Simulation summary

Formula  Symmetry  experimental value  Theory  Result
trigonal Na3Ta2SbO9  P-3m1  -  SevenNet-l3i5 (machine-learned potential)  GH 103.2 GPa; isotropic Young's modulus in the Voigt–Reuss–Hill (VRH) scheme 261.3 GPa; highest Gamma-point phonon wavenumber of the calculated cell 910.3 1/cm; isotropic Poisson ratio (VRH) 0.266; polycrystalline P-wave velocity 7.253 km/s; speed of sound (shear waves, polycrystal) 4.093 km/s
monoclinic MgIn6HfO12  C2  -  MACE-MPA-0+D3(BJ) (machine-learned potential)  GH 16.65 GPa; isotropic Young's modulus in the Voigt–Reuss–Hill (VRH) scheme 47.23 GPa; highest Gamma-point phonon wavenumber of the calculated cell 706.9 1/cm; isotropic Poisson ratio (VRH) 0.418; polycrystalline P-wave velocity 4.461 km/s; speed of sound (shear waves, polycrystal) 1.672 km/s
L12 PtAu3  Pm-3m  -  EAM (force field)  GH 31.37 GPa; isotropic Young's modulus in the Voigt–Reuss–Hill (VRH) scheme 89.03 GPa; alloy formation energy referenced to the Fm-3m phases of platinum and gold 150.5 meV atom⁻¹; isotropic Poisson ratio (VRH) 0.419; polycrystalline P-wave velocity 3.367 km/s; speed of sound (shear waves, polycrystal) 1.257 km/s
NbW2V3C3  R3  -  PET-OMat-S (machine-learned potential)  GH 117.7 GPa; isotropic Young's modulus in the Voigt–Reuss–Hill (VRH) scheme 304.8 GPa; highest Gamma-point phonon wavenumber of the calculated cell 702.7 1/cm; mixing energy relative to NbVC and WVC in the P3m1 structure -7.978 meV atom⁻¹; isotropic Poisson ratio (VRH) 0.295; polycrystalline P-wave velocity 6.377 km/s
chalcopyrite ZnSiAs2  I-42d  -  PET-OMAD-S+D3(BJ) (machine-learned potential)  GH 44.04 GPa; isotropic Young's modulus in the Voigt–Reuss–Hill (VRH) scheme 111.3 GPa; single-crystal elastic constant C11 118.3 GPa; single-crystal elastic constant C12 59.00 GPa; single-crystal elastic constant C13 59.43 GPa; single-crystal elastic constant C33 114.4 GPa
monoclinic Pd3BiSbSe2  C2/m  -  PET-OMAD-S (machine-learned potential)  GH 16.28 GPa; isotropic Young's modulus in the Voigt–Reuss–Hill (VRH) scheme 45.46 GPa; highest Gamma-point phonon wavenumber of the calculated cell 233.2 1/cm; mixing energy relative to Pd3Bi2Se2 and Pd3Sb2Se2 in the C2/m structure -16.78 meV atom⁻¹; isotropic Poisson ratio (VRH) 0.396; polycrystalline P-wave velocity 3.198 km/s
cubic Ge3As4  P-43m  -  DFT-PBE  GH 28.33 GPa; isotropic Young's modulus in the Voigt–Reuss–Hill (VRH) scheme 71.03 GPa; single-crystal elastic constant C11 78.30 GPa; single-crystal elastic constant C12 32.88 GPa; single-crystal elastic constant C44 32.85 GPa; isotropic Poisson ratio (VRH) 0.254
cubic Sc4Al3Ru  Im-3m  -  DFT (r2SCAN)  GH 62.65 GPa; isotropic Young's modulus in the Voigt–Reuss–Hill (VRH) scheme 155.4 GPa; mixing energy relative to ScRu and ScAl in the Pm-3m structure -40.12 meV atom⁻¹; isotropic Poisson ratio (VRH) 0.240; polycrystalline P-wave velocity 6.706 km/s; speed of sound (shear waves, polycrystal) 3.921 km/s
tetragonal TiNbO4  P-421m  -  SevenNet-l3i5 (machine-learned potential)  GH 78.38 GPa; isotropic Young's modulus in the Voigt–Reuss–Hill (VRH) scheme 208.2 GPa; single-crystal elastic constant C11 247.5 GPa; single-crystal elastic constant C12 180.4 GPa; single-crystal elastic constant C13 152.3 GPa; single-crystal elastic constant C33 361.1 GPa
monoclinic PtPdNi2SiGe3  Pm  -  PET-OMat-S (machine-learned potential)  GH 52.89 GPa; isotropic Young's modulus in the Voigt–Reuss–Hill (VRH) scheme 140.5 GPa; highest Gamma-point phonon wavenumber of the calculated cell 347.7 1/cm; mixing energy relative to PtPdNi2Si4 and PtPdNi2Ge4 in the Pm structure 12.32 meV atom⁻¹
orthorhombic NaAgSc2TeSe3  Pmmm  -  PET-MAD-S 1.6 (machine-learned potential)  GH 39.67 GPa; isotropic Young's modulus in the Voigt–Reuss–Hill (VRH) scheme 102.0 GPa; highest Gamma-point phonon wavenumber of the calculated cell 276.5 1/cm; isotropic Poisson ratio (VRH) 0.285; polycrystalline P-wave velocity 4.985 km/s; speed of sound (shear waves, polycrystal) 2.732 km/s
YB2C2  P4/mbm  shear modulus 87 GPa (polycrystal), Young's modulus 207 GPa (polycrystal)  PET-MAD-S 1.6 (machine-learned potential)  GH 104.1 GPa; isotropic Young's modulus in the Voigt–Reuss–Hill (VRH) scheme 261.3 GPa; single-crystal elastic constant C11 451.6 GPa; single-crystal elastic constant C12 212.7 GPa; single-crystal elastic constant C13 71.99 GPa; single-crystal elastic constant C33 193.0 GPa